Calculated properties

GGA-PBEsol predicts that gold oxide (AuO2) (Cmcm, orthorhombic) has a density of states N(E) averaged over approximately EF ± 0.2 eV of 0.772 states/eV per atom.

r²SCAN predicts that MgZnTe2 (R3m) has a volume per atom of 31.1 A^3/atom.

rigid-ion Morse (force field) predicts that Ba2ZrTiO6 (Amm2) (+1% biaxial strain in the (100) plane) (remark: doubtful) has a volume per atom of 14.0 A^3/atom.

PET-OMat-S (machine-learned potential) predicts that titanium zirconium nitride (TiZrN2) (P4/mmm, tetragonal) has a second-order elastic constant C44 of 109.5 GPa, a Poisson's ratio (Voigt–Reuss–Hill average) of 0.275, a longitudinal wave velocity of the polycrystalline aggregate of 8.308 km/s, a shear sound speed (polycrystalline) of 4.626 km/s and a Debye temperature from elastic constants of 689.1 K.

GGA-PBE predicts that chromium molybdenum carbide (CrMoC) (P3m1, trigonal) (same cell size and shape as HfMoC) has a mean NN distance of 2.094 Å and a ⟨d⟩ from the Cr site to its 3 NNs of 2.056 Å.

PBE+D3 predicts that orthorhombic tridymite (SiO2) (C2221) (+2% uniaxial strain along [010]) (remark: doubtful) has a directional harmonic mean hole mass ⟨1/mh*⟩⁻¹ of 2.738 mₑ.

GGA-PBE gives zirconium titanium niobium nitride (ZrTi3NbN5) (I4mm, tetragonal) ((001) in-plane biaxial strain of +1.5%) a unit-cell parameter a of 3.139 Å, a c-axis length of 21.64 Å, a D_calc of 6.194 g/cc, a mean NN distance of 2.115 Å, a minimum first-shell coordination distance d_min of Ti of 2.057 Å and a longest center-to-vertex distance in the Ti coordination polyhedron of 2.220 Å.

CHGNet 0.3.0 (machine-learned potential) gives SnSiO4 (Cmmm, orthorhombic) (+1.6% uniaxial deformation along [100], cell otherwise fixed) an energy relative to the unstrained structure of 3.600 meV per atom and a uniaxial stress (tension positive) of 6.912 GPa.

GGA-PBEsol predicts that ScCu2 intermetallic (I4/mmm, tetragonal) has a volume per atom of 14.6 A^3/atom.

SevenNet-l3i5 (machine-learned potential) predicts that NbSbO5 (Cc, monoclinic) has a K0 of 114 GPa.

DFT-LDA predicts that NiAs-type MnTe has a volume per atom of 21.5 A^3/atom. Measurements on it find a volume of 25.70 Å³/atom (300 K, diffraction).

r²SCAN gives tantalum vanadium oxide (TaVO5) (Pmm2, orthorhombic) a directional harmonic mean hole mass ⟨1/mh*⟩⁻¹ of 2.424 mₑ.

GGA-PBEsol predicts that NiAs-type CrTe (ferromagnetic) has a magnetic moment per atom of 1.80 Bohr magnetons per atom. Experiment gives CrTe (NiAs-type hexagonal, P63/mmc) a saturation moment per atom of 1.15 μB (2 K, vibrating sample magnetometry).

GGA-PBEsol gives zirconium molybdenum nitride (ZrMoN2) (C2/m, monoclinic) (ε_biax = +1.6% in the (001) plane, all other strains zero) (remark: doubtful) an energy relative to the unstrained structure of 9.034 meV per atom.

GGA-PBE gives InNO4 (P3_221, trigonal) a volume per atom of 10.4 A^3/atom.

r²SCAN predicts that PbSi7C8 (P3m1, trigonal) (+1.5% uniaxial deformation along [0001]) has a calculated band gap of 0.27 eV.

GGA-PBE predicts that NaCoZr2H11 (C2/m) has a density of states N(E) averaged over approximately EF ± 0.4 eV of 0.156 states/eV per atom.

r²SCAN gives ScSn2NbO6 (Amm2) a calculated minimum direct energy gap of 2.776 eV.

GFN1-xTB (tight binding) predicts that GeSi5 (P3m1, trigonal) (ε_biax = +2% in the (0001) plane, all other strains zero) has a directional harmonic mean hole mass ⟨1/mh*⟩⁻¹ of 0.342 mₑ, an energy relative to the unstrained structure of 10.26 meV per atom and a mean biaxial stress (tension positive) of 3.442 GPa.

PET-OMat-S (machine-learned potential) predicts that OsSb2 (Pnnm) (-2% uniaxial strain along [100]) has an energy relative to the unstrained structure of 4.349 meV per atom and a uniaxial stress (tension positive) of -3.311 GPa.

GGA-PBEsol gives SrAl4 intermetallic (I4/mmm, tetragonal) ((110) in-plane biaxial strain of +1.5%) an out-of-plane strain ε⊥ for the (110) orientation of -0.870 %.

AM05 gives BaSrHf2O6 (P4/mmm) a volume per atom of 14.1 A^3/atom.

GGA-PBEsol gives wurtzite MgTe (remark: without LO-TO splitting) a highest Γ-point phonon frequency of 261 1/cm.

GGA-PBE predicts that SrPbHfTiO6 (I-4, tetragonal) ((100) in-plane biaxial strain of -2%) has an electron effective mass m* of 0.80 mₑ.